Al2NP in P3m1 by rev-vdW-DF2 → average DOS within approximately ±0.4 eV of the Fermi level 0.156 states/eV per atom
GaS, sheet, +2.4% biaxial strain in its plane by PBE → computed smallest valence-to-conduction band gap at the same k-point 1.794 eV
L12 Ru3Nb, biaxially strained by -2.4% in the (001) plane, cell otherwise fixed by PBE+D3(BJ) → lowest ω_opt(Γ) (< 0 if imaginary) 163.2 1/cm
Ni3Cs2P2I2 in Fmm2, (100) biaxial strain, ε = -0.5% by PBEsol → atomic volume 28.3 Å³/atom
zinc-blende InP in F-43m, +1% biaxial strain in the (001) plane by GFN1-xTB (tight binding) → lowest ω_opt(Γ) (< 0 if imaginary) 327.5 1/cm
monoclinic wolframite NbScO4 by rSCAN (remark: doubtful) → directionally averaged hole effective mass (harmonic mean) 3.044 mₑ
pyrargyrite Ag3SbS3 in R3c by GLLB-SC → computed band gap 0.92 eV [experimental value: band gap = 1.8 eV (pyrargyrite)]
Zr2SiGeO8 in Imm2 by HSE03 → computed smallest valence-to-conduction band gap at the same k-point 3.859 eV
B2NP in R3m by PBE → computed smallest valence-to-conduction band gap at the same k-point 1.369 eV
CoRh in P3m1, (0001) biaxial strain, ε = +1.2% by PBEsol → average DOS within approximately ±0.2 eV of the Fermi level 1.299 states/eV per atom, ⟨vF⟩ 2.938 10⁵ m/s, spin polarization near the Fermi level -10.98 %, highest spin magnetic moment among all atomic sites 1.652 Bohr magnetons, energy relative to the unstrained structure 5.599 meV atom⁻¹, half-trace of the in-plane stress tensor (compression negative) 6.113 GPa
half-Heusler BiNiY by SevenNet-0 (machine-learned potential) → atomic volume 22.9 Å³/atom
SrCaZr2O6 in P4/mmm by PBE → computed smallest valence-to-conduction band gap at the same k-point 3.653 eV
SnSSe in P-3m1 by PBE+D3(BJ) → cell length a 3.754 angstrom, lattice parameter c 11.81 angstrom, D_calc 5.291 g/cc, average nearest-neighbor distance ⟨dNN⟩ 2.642 angstrom, minimum first-shell coordination distance d_min of S 2.611 angstrom, largest S–ligand distance in the first coordination shell 2.611 angstrom [experimental value: a = 3.723 Å (CdI2 type (C6))]
Mg3VRhO6 in R-3c by PBE+U → formation enthalpy -2.24 eV/atom
altaite (PbTe), ε = +2% along [001], all other strain components zero by GW (G0W0@PBE) → computed smallest valence-to-conduction band gap at the same k-point 1.169 eV [experimental value: unstrained PbTe (rocksalt, Fm-3m): smallest direct gap = 0.32 eV (300 K, direct)]
Sn3ZrS8, 2D sheet, uniaxial ΔL/L0 = -1.5% along the in-plane direction orthogonal to a shortest lattice vector by MACE-MPA-0 (machine-learned potential) → energy relative to the unstrained structure 1.872 meV atom⁻¹, uniaxial stress as force per unit width (positive for tension) -1.008 N/m
GeSnO4 in P-4m2 by MACE-MPA-0 (machine-learned potential) → formation enthalpy -1.54 eV/atom
Ru3Ni in Pmmm, +2% biaxial strain in the (001) plane by PBEsol → average DOS within approximately ±0.2 eV of the Fermi level 1.220 states/eV per atom, ⟨vF⟩ 3.751 10⁵ m/s, energy relative to the unstrained structure 18.14 meV atom⁻¹, half-trace of the in-plane stress tensor (compression negative) 11.51 GPa
AlGa3P3Sb in Pmm2 by GW (G0W0@PBEsol) → computed smallest valence-to-conduction band gap at the same k-point 1.348 eV
LuLaO3 in P63/mmc, under an applied pressure of 4 GPa by PBE0@PBE → computed smallest valence-to-conduction band gap at the same k-point 6.004 eV [experimental value: LuLaO3 (Pnma): optical gap = 5.6 eV (at an unstated temperature, on a single crystal)]
Al2In3NP4 in R3m by PET-OMAD-S (machine-learned potential) (remark: without LO-TO splitting) → highest Γ-point phonon frequency 684 1/cm
Al2ZnNiZr2 in C2/m by PBEsol → cell length a 9.897 angstrom, b-axis length 3.807 angstrom, lattice parameter c 5.247 angstrom, D_calc 6.059 g/cc, average nearest-neighbor distance ⟨dNN⟩ 2.556 angstrom, conventional unit-cell parameter β 91.94 deg
CoRu in R-3m by PET-OMat-S (machine-learned potential) → atomic volume 12.6 Å³/atom
In2AlP3 in P3m1, +1% biaxial strain in the (11-20) plane by PET-OMat-S (machine-learned potential) → atomic volume 24.8 Å³/atom
cubic PbTiO3 in Pm-3m, at 16 GPa by PBEsol (remark: without LO-TO splitting) → highest Γ-point phonon frequency 591 1/cm [experimental value: PbTiO3 (tetragonal, P4mm) at ambient pressure: highest zone-centre phonon = 794 cm⁻¹ (single crystal, A1(LO3) mode, Raman)]
Cu3Ni in Cmmm by PBEsol → formation enthalpy 0.05 eV/atom
Mo6SbTe8 in R-3 by r²SCAN → average DOS within approximately ±0.4 eV of the Fermi level 0.398 states/eV per atom
NbSbO5 in Cc, biaxially strained by -2.4% in the (001) plane, cell otherwise fixed by HSE06@PBE → computed band gap 4.20 eV
Mo5TiN6 in P-3m1, on the lattice of Hf5TiN6 by WC → average DOS within approximately ±0.4 eV of the Fermi level 0.795 states/eV per atom
Cs2Au2I3Cl3 in Fmm2 by LDA → CBM effective mass 0.39 mₑ
Mn3NiLi2O8 in R-3m, (0001) biaxial strain, ε = -0.5% by SevenNet-l3i5+D3(BJ) (machine-learned potential) (remark: not the ground state) → atomic volume 10.0 Å³/atom
corundum-type Cr2O3, ε_[11-20] = +2.25%, uniaxial by CHGNet 0.3.0 (machine-learned potential) → energy relative to the unstrained structure 2.551 meV atom⁻¹, tension-positive uniaxial stress 3.503 GPa